Simulation summary

Formula, Symmetry, System, Theory, Result, experimental value
Y2C electride, -, "(10-11) facet, 12.2 Å film", WC, work function 1.73 eV, "Y2C (R-3m): work function 2.9 eV (polycrystal, photoelectron spectroscopy)"
Ti3Rh2Au, #123, -, HSE03, density of states within about 0.4 eV of the Fermi level 0.558 states/eV per atom; spin polarisation near the Fermi level 4.33 %; largest spin moment on one atom 0.992 μB, -
HfVS2Se2, #8, "atomically thin sheet, 2 layers", HSEsol, density of states within about 0.2 eV of the Fermi level 0.143 states/eV per atom; spin polarisation near the Fermi level 41.97 %; largest spin moment on one atom 1.437 μB, -
PtTaNbS4Se2, #8, -, vdW-DF3-opt1, density of states within about 0.4 eV of the Fermi level 0.167 states/eV per atom, -